Computed values

When MoNb16Rh15 [I4/mmm] is calculated with r²SCAN, the electronic density of states near the Fermi level (within about 0.4 eV) is 0.842 states/eV per atom.
When Ag7AuCa2P4 [Pm] is calculated with HSE06, the calculated electronic band gap is 0.00 eV.
We ran HSE06 on neutral W(V) (site 2 of 6) in ordered V7W0.5Mo0.5 [Cmmm] (32-atom cell, from the pure elements) (remark: doubtful: it includes the strain energy of another functional's geometry) and found that its ΔEf is -0.10 eV.
When neutral Vac(Mn) (site 1 of 2) in Mn2Nb Laves phase (36-atom cell, Nb-rich) is calculated with HSE06 (remark: doubtful: it includes the strain energy of another functional's geometry), the ΔEf is 2.14 eV.
When a neutral Cl vacancy (1-fold site) in OsCl4 [Cmmm] (30-atom cell) is calculated with HISS, the calculated gap between the highest occupied and lowest unoccupied levels is 1.878 eV, the total spin moment per cell is 1 Bohr magnetons and the maximum atom-resolved spin moment is 1.361 Bohr magnetons.
When KMgSbCl6 [P312] is calculated with HSE06, the compression modulus is 16 GPa.
When Bi substituting for Rh in CuRhF6 [R-3] (1 in 4) is calculated with GGA-PBEsol, the total spin moment per cell is 7.999 Bohr magnetons and the maximum atom-resolved spin moment is 0.795 Bohr magnetons.
We ran SevenNet-0 (machine-learned potential) on Ba(Cs) in Br2Cs2I4Ta [C2/m] (1 in 8) and found that its substitution energy is -0.73 eV.
When Al4CaNi2Sc (010) [Amm2] (4.0 Å film) is calculated with HISS, the electronic density of states near the Fermi level (within about 0.2 eV) is 0.529 states/eV per atom.
When neutral Vac(Ga) in AgGa2Rh2 [P4/mbm] (30-atom cell, from the pure elements) is calculated with r2SCAN+SOC (remark: doubtful: it includes the strain energy of another functional's geometry), the ΔEf is 2.61 eV.
We ran GGA-PBEsol on Fe substituting for Ru in TaMoRu3Pt3 [P-6m2] (1 in 9) and found that its electronic density of states near the Fermi level (within about 0.4 eV) is 0.658 states/eV per atom, its spin polarization near EF is -5.26 %, its total spin moment per cell is 0.928 Bohr magnetons and its maximum atom-resolved spin moment is 1.359 Bohr magnetons.
When C3Mo2Ta2 (010) [C2/m] (4.6 Å film) is calculated with r2SCAN+D3(BJ), the calculated electronic band gap is 0.00 eV.
We ran r2SCAN+rVV10 on Cu2LaNi (11-20) [R3m] (4.1 Å film) and found that its γ_surf is 1.53 J/m².
We ran HSE06 on AgCo5Ti4 [P4/mmm] (remark: doubtful: it includes the strain energy of another functional's geometry) and found that its E_form is 0.02 eV/atom.
When AsBiLa2 [R-3m] is calculated with HSE06, the calculated electronic band gap is 0.00 eV.
We ran GGA-PBEsol on RuWPt4Al8 [C2/m] and found that its electronic density of states near the Fermi level (within about 0.4 eV) is 0.489 states/eV per atom and its mixing energy relative to RuPt2Al4 and WPt2Al4 in the R-3m structure is 7.576 meV atom⁻¹.
When a (101)-oriented film of AgPt4 (about 10 Å thick ({531} on the underlying cubic axes)) is calculated with r²SCAN, the electronic density of states near the Fermi level (within about 0.2 eV) is 1.410 states/eV per atom.
We ran PET-MAD-S 1.6 (machine-learned potential) on a neutral Hf-on-Sc antisite in ScHf2Pt2 [P4/mbm] (30-atom cell, from the pure elements) and found that its ΔEf is 0.32 eV.
When ordered ZrIn0.5Al0.5 (110) [Pmmm] (7.5 Å film) is calculated with GGA-PBEsol, the work function Φ is 4.14 eV.
When Ni(Mn) in CuAu-I-type MnPt (1 in 16) is calculated with GGA-PBEsol, the electronic density of states near the Fermi level (within about 0.4 eV) is 0.699 states/eV per atom, the spin polarization near EF is 7.25 %, the total spin moment per cell is 3.04 Bohr magnetons and the maximum atom-resolved spin moment is 3.508 Bohr magnetons.
We ran r²SCAN on Fe substituting for V in VMoO5 [P4/n] (1 in 4) and found that its calculated largest energy gap near the Fermi level is 0.576 eV and its calculated gap between the highest occupied and lowest unoccupied levels is 0.054 eV. Measurements on undoped VMoO5 (P4/n) find a band gap of 1.6 eV (photoacoustic spectroscopy).
When Ga(Si) in GdRu2Si2 [I4/mmm] (10% Ga) is calculated with HSE06, the electronic density of states near the Fermi level (within about 0.4 eV) is 0.346 states/eV per atom, the spin polarization near EF is -0.76 %, the total spin moment per cell is 36.52 Bohr magnetons and the maximum atom-resolved spin moment is 7.159 Bohr magnetons.
We ran GGA-PBEsol on the (010) surface of Ti3TaW4 [Cmm2] (9.0 Å film) and found that its work function Φ is 4.81 eV.
When neutral Rh(Mn) in Ca2MnRh3 [R-3m] (36-atom cell) is calculated with HSE06, the electronic density of states near the Fermi level (within about 0.4 eV) is 0.398 states/eV per atom, the spin polarization near EF is 0.28 %, the total spin moment per cell is 3.386 Bohr magnetons and the maximum atom-resolved spin moment is 4.102 Bohr magnetons.